CoNiInSb in P21, (100) surface, 4.9 Å film by r²SCAN => mean density of states in a window of roughly ±0.2 eV centred on EF 0.600 states/eV per atom, degree of spin polarisation around EF -30.70 %, maximum local spin moment 1.781 μB
(010)-oriented ordered Mg0.5Cd0.5Te surface in No. 8, 9.2-Å-thick slab by HSE => computed band gap 2.8 eV
(010)-oriented GaS surface in No. 58, 9.3-Å-thick slab by AM05 => work function φ 4.5 eV; vs lab value: GaS (P63/mmc): work function = 5.8 eV (ultraviolet photoemission in ultrahigh vacuum)
(11-20)-oriented ordered AlP0.5As0.25Sb0.25 surface in No. 156, 4.0-Å-thick slab by HSE => ionization potential (IP) 6.1 eV
Y2ScRh3 in P4/mmm, Mg substituting for Sc, 1 in 4 by r²SCAN => substitution energy E_sub 0.9 eV
In2ZnZr3 in No. 123, neutral missing Zn atom, 24-site supercell, all Δμ = 0 relative to the elemental phases by r²SCAN => formation energy E_f 2.1 eV
kusachiite (CuBi2O4), Se substituting for O, sublattice concentration 1/16 by r2SCAN+D4 (remark: not the ground state; doubtful: it includes the strain energy of another functional's geometry) => substitution energy E_sub 3.1 eV
CdZn5S6 in R3, neutral Li interstitial, 24-atom cell, from the pure elements by r2SCAN+rVV10 => formation energy E_f 1.1 eV
Bi2CdK2Rb2 in No. 166 by r²SCAN => lattice parameter along the a axis 6.308 angstrom, lattice constant c 30.09 angstrom
Ta2Se in No. 129, 2D sheet, 2-layer stack by r2SCAN+D3(BJ) => work function φ 3.7 eV
WMo5Al2 in P-4m2, Mn substituting for W, 1 in 4 by r²SCAN => substitution energy E_sub 0.8 eV
PdCo in No. 187 by HSE => computed band gap 0.0 eV; vs lab value: Pd0.5Co0.5 (alloy): band gap = 0 eV (metallic, no gap)
Ta4Co2PdSe12 in No. 12 by MS-B86bl => computed band gap 0.0 eV
Ba2SbSnP in P21/m by HSE => volume 38 A^3/atom
Sr2Zn3InAl4 in P-4m2, neutral Al vacancy (site 2 of 3), 30-atom cell, from the pure elements by WC (remark: doubtful: it includes the strain energy of another functional's geometry) => formation energy E_f 1.8 eV
HfNi2ZnAl4 in I4/mmm, neutral Ni-on-Zn antisite, 32-atom cell by r²SCAN => mean density of states in a window of roughly ±0.4 eV centred on EF 0.420 states/eV per atom